Calculated properties

Q: What does r²SCAN+D3(BJ) give for NbWMo2S8 (space group P1)?
A: The a-axis lattice constant is 3.213 Å, the b is 5.571 Å and the lattice parameter c is 12.62 Å.

Q: What does PBE give for N substituting for O (next to 3 Al and 1 Ga) in beta-GaAlO3 (space group C2/m) (8.33% N)?
A: The a-axis lattice constant is 12.28 Å, the b is 3.005 Å, the lattice parameter c is 5.808 Å, the avg. dopant–NN distance (4 neighbors) is 2.019 Å and the relative change in mean atomic volume is 1.499 %.

Experiment gives GaN (F-43m) a = 4.504 Å (zincblende) and a density of 6.095 g/cm³ (zincblende).
Task: estimate the PBE result for β-gallium mononitride.
Answer: a-axis lattice constant 4.550 Å, density ρ 5.904 g/cm3, ⟨d_NN⟩ 1.970 Å and average bond length from Ga to its 4 closest atoms 1.970 Å

Q: What does PBEsol give for substitutional P on the C site in Hf2CN (space group R-3m, #166) (1 of 7 replaced)?
A: The a-axis lattice constant is 3.254 Å, the lattice parameter c is 15.90 Å, the avg. dopant–NN distance (6 neighbors) is 2.434 Å and the relative change in mean atomic volume is 3.071 %.

Experimentally, SbSeI (Pnma) has a = 8.698, b = 4.127, c = 10.412 Å (structure determination, on the paper's own axes).
Task: estimate the PBE+D3(BJ) result for SbSeI (antimony selenide iodide) (space group Pnma, #62).
Answer: a-axis lattice constant 8.618 Å, b 4.112 Å and lattice parameter c 10.41 Å

Task: estimate the PBE result for substitutional Ni on the Li site in lithium cobalt titanium oxide (Li2CoTiO4) (space group C2/m, #12) (8.33% Ni doping).
Answer: a-axis lattice constant 9.916 Å, b 2.942 Å, lattice parameter c 5.114 Å, avg. dopant–NN distance (6 neighbors) 2.115 Å and relative change in mean atomic volume 0.102 %

Measurements on WGe2 (I4/mmm) find a = 3.32, c = 8.192 Å (β, MoSi2 type, synthesised at high pressure).
Task: estimate the PBE result for WGe2 (tungsten digermanide) (space group I4/mmm, #139).
Answer: a-axis lattice constant 3.341 Å and lattice parameter c 8.288 Å

Task: estimate the PBE result for substitutional Sb on the Ta site in Ta2O2F3 (space group C2/c, #15) (1 of 8 replaced).
Answer: a-axis lattice constant 13.13 Å, b 5.137 Å, lattice parameter c 5.929 Å, avg. dopant–NN distance (6 neighbors) 2.460 Å and relative change in mean atomic volume 1.825 %